revPBE predicts that Heusler Ru2MnSi has a μ_spin(Mn) of 3.00 μB.

r²SCAN0 predicts that D03 Mn3Si has a μ_spin(Mn) of 4.30 μB. In the lab, it shows an ordered moment of 0.19 μB (D0_3, for Mn, 4.2 K, B/D sites).

GGA-PBEsol predicts that alpha-MnS has a μ_spin(Mn) of 3.01 μB. Measurements on MnS (Fm-3m) find an ordered moment of 5 μB (α, for Mn, low temperature, neutron diffraction).

rev-vdW-DF2 predicts that Heusler Ru2MnGa has a μ_spin(Mn) of 2.54 μB.

RPBE gives vuorelainenite (MnV2O4) a μ_spin(Mn) of 3.80 μB and a μ_spin(V) of 1.43 μB. Measurements on MnV2O4 (Fd-3m) find an ordered moment of 4.2 μB (for Mn, roughly, at 5 K, by neutron diffraction, on a powder) and an ordered moment of 1.3 μB (for V, roughly, at 5 K, by neutron diffraction, on a powder).

revTPSS gives Mn3O4 (I41/amd) a μ_spin(Mn) of 3.78 μB. In experiments on Mn3O4 (I41/amd), the ordered moment is 4.34 μB (hausmannite, for Mn, 4.7 K, tetrahedral A site).

optB86b-vdW predicts that C1b MnNiSb has a μ_spin(Mn) of 3.59 μB and a μ_spin(Ni) of 0.29 μB. Experiment gives it an ordered moment of 3.85 μB (half-Heusler, for Mn, spin moment only, XMCD sum rules) and an ordered moment of 0.19 μB (for Ni, at 15 K, by polarised neutron scattering).

HSEsol gives MnBr2 (P-3m1) a μ_spin(Mn) of 4.53 μB. In experiments on MnBr2 (P-3m1), the ordered moment is 5 μB (trigonal, for Mn, 1.35 K).

GGA-PBEsol gives cubic MnPd (Pm-3m) a μ_spin(Mn) of 3.62 μB. In experiments on MnPd (CuAuI type, P4/mmm), the ordered moment is 4.4 μB (for Mn, 298 K, neutron diffraction).

SCAN gives monoclinic Mn2Al3Si3O11(OH)3 (P2_1/m) a μ_spin(Mn) of 4.24 μB.

GGA-PBEsol predicts that CuAl2-type Mn2B has a μ_spin(Mn) of 0.55 μB and a μ_spin(B) of 0.00 μB.

rev-vdW-DF2 gives hexagonal Mn5Si3 a μ_spin(Mn) of 2.36 μB. When Mn5Si3 (P63/mcm) is measured, the ordered moment is 2.3 μB (for Mn, the largest of the sites' moments).

r²SCAN+D3 gives tetragonal Pb2MnO4 (P-42_1c) a μ_spin(Mn) of 2.45 μB.

r²SCAN+D4 gives cubic MnGa4 (Im-3m) a μ_spin(Mn) of 1.84 μB. Experimentally, it has an ordered moment of 0.8 μB (for Mn, at 1.5 K, by neutron powder diffraction, on a polycrystal).

B3LYP gives iseite (Mn2Mo3O8) a μ_spin(Mn) of 4.19 μB and a μ_spin(Mo) of 0.00 μB. Experimentally, Mn2Mo3O8 (P63mc) has an ordered moment of 4.3 μB (for Mn, 4.2 K, neutron powder diffraction).

r²SCAN+D3 gives MnI2 (P-3m1) (remark: D3 may have made this false) a μ_spin(Mn) of 4.54 μB. In the lab, it shows an ordered moment of 4.6 μB (trigonal, for Mn, 1.3 K).

GGA-PBE predicts that CuMnO2 (C2/m) has a μ_spin(Mn) of 3.12 μB. As measured, it has an ordered moment of 3.03 μB (for Mn, roughly, at 4 K, by neutron diffraction, on a powder).

HSE06+D3 gives monoclinic perovskite BiMnO3 (C2/c) a μ_spin(Mn) of 3.33 μB. Experimentally, BiMnO3 (monoclinic perovskite, C2) has an ordered moment of 3.2 μB (for Mn, 20 K, neutron powder diffraction).

rVV10 gives Cu2MnIn (Fm-3m) a μ_spin(Mn) of 3.56 μB.

RPBE gives hexagonal HoMnO3 (P6_3cm) (remark: 4f moments left out) a μ_spin(Mn) of 3.11 μB. As measured, it has an ordered moment of 3.1 μB (for Mn, 2 K, neutron powder diffraction).

MS2 predicts that tetragonal Mn7SiO12 (I4_1/acd) has a μ_spin(Mn) of 4.12 μB.

RPBE gives orthorhombic Mn2SiO4 (Pnma) a μ_spin(Mn) of 4.04 μB. When it is measured, the ordered moment is 4.33 μB (tephroite, single crystal, for Mn, 20 K, M2 site, antiferromagnetic component, in applied magnetic field, polarized neutron diffraction).

LDA predicts that pyrite-type MnTe2 (Pa-3) has a μ_spin(Mn) of 1.73 μB. Measurements on MnTe2 (Pa-3) find an ordered moment of 5 μB (cubic, for Mn, 4.2 K).

PBE0 predicts that B20 MnSi (P2_13) has a μ_spin(Mn) of 3.38 μB. Measurements on it find an ordered moment of 0.4 μB (cubic B20, for Mn, 0 K).